Simulation summary

Formula, Space group, System, Method, Remark, Result, measured
(010) monoclinic InBiS2 surface, #11, thickness t = 11.1 Å, DFT-r2SCAN, -, ionization potential 5.29 eV, -
orthorhombic TaTi3Si2Ge2, #25, "Nb atom occupying a Ta lattice site (NbTa), 1 of 4 replaced", DFT-r2SCAN, -, substitution energy -0.31 eV, -
tetragonal Y3Au2Zn, #123, -, PET-OMAD-S (machine-learned potential), -, elastic constant C44 39.45 GPa; Poisson's ratio (Hill average) 0.310; longitudinal speed of sound in a polycrystal 3.667 km/s; transverse speed of sound in a polycrystal 1.925 km/s; elastic Debye temperature 228.1 K, -
LuZn2, Imma, "(110) surface, 7.3 Å film", DFT-r2SCAN, -, density of states within about 0.2 eV of the Fermi level 0.532 states/eV per atom, -
HfTi2Fe3Ir2RhGa3, Cm, -, MACE-MPA-0 (machine-learned potential), -, shear modulus (Hill average) 82.03 GPa; Young's modulus (Hill average) 214.8 GPa; highest zone-centre vibration of the computed cell 233.2 cm⁻¹; energy of mixing from HfTi2Fe3Rh3Ga3 and HfTi2Fe3Ir3Ga3 in the Imm2 structure 0.813 meV/atom; Poisson's ratio (Hill average) 0.309; longitudinal speed of sound in a polycrystal 5.132 km/s, -
hexagonal Sc5Si3, #193, "In atom occupying a Sc lattice site (InSc) (8-fold site), 1 of 30 replaced", DFT-r2SCAN, -, substitution energy 1.75 eV, -
cubic ordered Mg2Si0.25Ge0.75, #221, "Bi atom occupying a Ge lattice site (BiGe), 1 of 6 replaced", BEEF-vdW, -, substitution energy 0.81 eV, -
orthorhombic MoRu2Co, #25, -, DFT-HSE06, -, density of states within about 0.4 eV of the Fermi level 0.552 states/eV per atom, -
(100) monoclinic RbCrI3 surface, #12, thickness t = 6.8 Å, DFT-PBEsol, -, calculated band gap 0.00 eV, -
(001) monoclinic Cr2Rh5 surface, #15, thickness t = 16.9 Å, DFT-r2SCAN, doubtful, calculated band gap 0.00 eV, -
tetragonal Ti5TaCo4, #123, -, DFT-PBEsol, -, formation energy -0.33 eV per atom, -
(100) tetragonal YRhAu2 surface, #139, thickness t = 8.0 Å, mTASK, -, work function 3.24 eV, -
orthorhombic Ta4Mo2Zn3Ga, #38, -, DFT-PBEsol, doubtful: the cell and its end members may not have kept one structure, energy of mixing from Ta2MoGa2 and Ta2MoZn2 in the P4/mbm structure -23.74 meV/atom, -
trigonal Mg2MnI6, #162, "atomically thin sheet, layer count 1", DFT-HSE06, -, ionization potential 6.80 eV, -
Heusler Co2FeSi, -, "Pt atom occupying a Fe lattice site (PtFe), dopant: Pt, 25%", DFT-r2SCAN, -, density of states within about 0.4 eV of the Fermi level 0.425 states/eV per atom; spin polarisation near the Fermi level -23.61 %; net spin moment of the cell 20.89 μB; largest spin moment on one atom 3.101 μB, -
WP2, Cmc21, "(100) surface, 9.5 Å film", DFT-PBEsol, -, calculated band gap 0.00 eV, "bulk WP2 (Cmc21): band gap = 0 eV (a metal, no gap)"